[r²SCAN] Sr4CaGe3 [I4/mcm]: mean Bader charge (Sr) = 1.27 e, mean Bader charge (Ca) = 1.30 e, mean Bader charge (Ge) = -2.13 e
[r²SCAN+rVV10] TcOCl4 [P2_1/c]: quadrupole coupling size (O) = 0.394 MHz, highest NQR line (O) = 0.118 MHz
[r²SCAN+U] K2NaNpBr6 [P2_1/c]: volume = 34.4 Å³ per atom
[r²SCAN+rVV10] UGeI6 [C2/m]: electron mass (at 18° from a) = 6.8 m_e, electron mass (along b) = 13 m_e, electron mass (at 18° from the normal to the ab plane) = 39 m_e
[r²SCAN+U] chromium orthophosphate [Pnma]: bulk modulus = 131 GPa
[r²SCAN] Sc4ZnGa3 [R-3m]: electrons per atom (filled shells, Sc 3d) = 2.0, band centre from the Fermi level (filled shells, Sc 3d) = -1.85 eV, electrons per atom (filled shells, Zn 3d) = 9.9, band centre from the Fermi level (filled shells, Zn 3d) = -7.49 eV, electrons per atom (filled shells, Ga 4s) = 1.3, band centre from the Fermi level (filled shells, Ga 4s) = -6.71 eV
[r²SCAN] Mg2GaSn [P4/mmm]: colour CIELAB (L*) = 89, colour CIELAB (a*) = -5, colour CIELAB (b*) = -1, colour CIELAB (C*) = 5
[r²SCAN] Ca4NiGa3 [Pmm2]: reflectance (450 nm) = 51 %, reflectance (550 nm) = 52 %, reflectance (633 nm) = 60 %, reflectance (650 nm) = 61 %
[r²SCAN] TaNb2W3Mo6 [Immm]: wavelength (dip in reflectance) = 550 nm, reflectance (dip in reflectance) = 53 %
[HSE] C13H9IN2O6 [P-1]: calculated band gap = 3.08 eV
[r²SCAN] LaTa2Fe9 [R-3m]: formation energy = 0.04 eV per atom
[r²SCAN+U] K3Cr(AsO4)2 [P-3m1]: distance to the next valence band of its spin = 0.09 eV
[r²SCAN shifted to the HSE06 gap] NaMgAlCl6 [P-31c]: refractive index at long wavelengths = 1.69, electronic permittivity = 2.87, refractive index at 589 nm = 1.72, birefringence at long wavelengths = 0.014, birefringence at 589 nm = 0.015, Abbe number = 50
[r²SCAN+rVV10] C18H12N2S2 [C2]: mean Bader charge (C) = 0.01 e, mean Bader charge (H) = 0.07 e, mean Bader charge (N) = -1.34 e, mean Bader charge (S) = 0.79 e
[r²SCAN+U] Ba2Cu(BO3)2 [C2/m]: mean Bader charge (Ba) = 1.62 e, mean Bader charge (Cu) = 1.17 e, mean Bader charge (B) = 2.40 e, mean Bader charge (O) = -1.54 e
[r²SCAN+rVV10] Sr2Pd3AuBi4 [P-4m2]: electrons per atom (filled shells, Bi 6p) = 3.7, band centre from the Fermi level (filled shells, Bi 6p) = -3.10 eV
[r²SCAN] VMnRu2 [P4/mmm]: electrons per atom (filled shells, V 3d) = 3.7, band centre from the Fermi level (filled shells, V 3d) = -2.78 eV, electrons per atom (filled shells, Mn 3d) = 5.5, band centre from the Fermi level (filled shells, Mn 3d) = -2.81 eV, electrons per atom (filled shells, Ru 4d) = 7.4, band centre from the Fermi level (filled shells, Ru 4d) = -2.90 eV
[r²SCAN+rVV10] Rb4VS4 [P4_2/nmc]: site moments (V) = 0.88 μB
[r²SCAN+rVV10] ReO2F3 [P21/c]: formation energy = -2.16 eV per atom
[r²SCAN] PdZr2S4 [Fd-3m]: calculated band gap = 0.00 eV
[r²SCAN] ordered AuIn0.5Ga0.5 [P2_1/m]: formation energy = -0.23 eV per atom
[r²SCAN+U] GdCrO4 [I4122]: magnetisation = 1.14 T [measured: GdCrO4 (I41/amd): saturation moment per atom = 1.312 μB (powder, 4 K, SQUID magnetometry at 9 T)]
[r²SCAN] ScNbCo2Sb2 [Pmn2_1]: energy above hull = 10 meV/atom, cohesive energy = 4.79 eV/atom, density = 7.75 g/cm³, formation energy with spin-orbit coupling = -0.618 eV/atom
[r²SCAN + SOC] Na2LiF3 [Immm]: valence split off energy = 0.059 eV, valence spin splitting = 0.00 meV, valence spin splitting coefficient α = 0.00 eV Å, conduction spin splitting = 0.00 meV, conduction spin splitting coefficient α = 0.00 eV Å